Calculated properties

Calculations on the Zn_Ga defect in As2 B1 Ga1 (P3m1) (1/9 substitution) with r2SCAN meta-GGA yield an a-axis length of 3.653 Å, a lattice constant c of 6.206 Å, a mean distance between the dopant and its 4 nearest neighbours of 2.352 Å and a per-atom volume change ΔV/V_0 of -0.780 %. Calculations on B4 Co4 Fe3 Ni1 (Cmm2) with r2SCAN meta-GGA yield an a-axis length of 4.141 Å, a unit-cell edge length b of 7.208 Å and a lattice constant c of 7.065 Å. Calculations on the Mo_Mg defect in Mg1 O3 V1 (Cmcm) (25% Mo-doped) with r2SCAN meta-GGA yield an a-axis length of 5.248 Å, a unit-cell edge length b of 10.08 Å, a lattice constant c of 5.356 Å, a mean distance between the dopant and its 5 nearest neighbours of 2.039 Å and a per-atom volume change ΔV/V_0 of 2.190 %. With r2SCAN meta-GGA, we obtain for the In_Si defect in β-zirconium monosilicide (1/12 substitution) an a-axis length of 3.792 Å, a unit-cell edge length b of 10.04 Å, a lattice constant c of 3.796 Å, a mean distance between the dopant and its 9 nearest neighbours of 2.829 Å and a per-atom volume change ΔV/V_0 of 2.581 %. With HSE06+D3, we obtain for strontium iodide (R-3m) an a-axis length of 4.800 Å, a lattice constant c of 42.83 Å, a density ρ of 3.980 g/cm³, a mean NN distance of 3.293 Å and an average interlayer spacing of 7.138 Å. Experimentally, SrI2 (Pbca) has a density of 4.55 g/cm³. Calculations on MoPt3Ni3 (P63/m) with r2SCAN meta-GGA yield an a-axis length of 7.056 Å and a lattice constant c of 4.317 Å. With DFT (PBEsol), we obtain for Eu1 Ir1 Sn2 (Cmcm) an a-axis length of 4.352 Å, a unit-cell edge length b of 10.97 Å, a lattice constant c of 7.476 Å, a density ρ of 10.83 g/cm³, a mean NN distance of 2.810 Å and a shortest nearest-neighbor distance of 2.727 Å. Measurements on Eu1 Ir1 Sn2 (Cmcm) find a = 4.348, b = 11.24, c = 7.512 Å (X-ray diffraction, on the paper's own axes). With DFT (PBEsol), we obtain for a (100) film of Ce2Pd2Cd (about 12 Å thick) an a-axis length of 3.764 Å, a unit-cell edge length b of 7.672 Å, a mean NN distance of 2.855 Å and a thickness d from the bottommost to the topmost atom of 10.08 Å. Calculations on Hf substituting for Gd in GdPd2In (Fm-3m) (1 in 8) with DFT (PBEsol) yield an a-axis length of 6.708 Å, a mean distance between the dopant and its 8 nearest neighbours of 2.749 Å and a per-atom volume change ΔV/V_0 of -0.982 %. With r2SCAN meta-GGA, we obtain for the Si_Ga defect in Ga4 Pd3 Y1 (P4/mmm) (1/16 substitution) an a-axis length of 4.078 Å, a lattice constant c of 8.648 Å, a mean distance between the dopant and its 4 nearest neighbours of 2.439 Å and a per-atom volume change ΔV/V_0 of -0.471 %. With r2SCAN meta-GGA, we obtain for the Ca_Mg defect in magnesium sesquicarbide (C2/m) (1/24 substitution) an a-axis length of 4.799 Å, a unit-cell edge length b of 4.703 Å, a lattice constant c of 5.039 Å, a mean distance between the dopant and its 6 nearest neighbours of 2.485 Å and a per-atom volume change ΔV/V_0 of 1.500 %. With r2SCAN meta-GGA, we obtain for Cd5SSe4 (Cm) an a-axis length of 7.450 Å, a unit-cell edge length b of 4.307 Å, a lattice constant c of 17.75 Å, a density ρ of 5.360 g/cm³, a mean NN distance of 2.622 Å and an average distance from Se to its 4 nearest neighbors of 2.650 Å. With r2SCAN meta-GGA, we obtain for Mo5 N4 W3 (Pmm2) an a-axis length of 4.272 Å, a unit-cell edge length b of 4.288 Å and a lattice constant c of 7.881 Å. With r2SCAN meta-GGA, we obtain for Se1 Te5 Zn6 (Cm) an a-axis length of 15.85 Å, a unit-cell edge length b of 4.267 Å and a lattice constant c of 10.18 Å. Calculations on La5CoSn (P4/mmm) with r2SCAN meta-GGA yield an a-axis length of 4.996 Å and a lattice constant c of 8.289 Å. With r2SCAN meta-GGA, we obtain for the Zr_Ti defect in β-barium orthotitanate (1/4 substitution) an a-axis length of 6.213 Å, a unit-cell edge length b of 7.721 Å, a lattice constant c of 11.93 Å, a mean distance between the dopant and its 4 nearest neighbours of 1.961 Å and a per-atom volume change ΔV/V_0 of 2.253 %.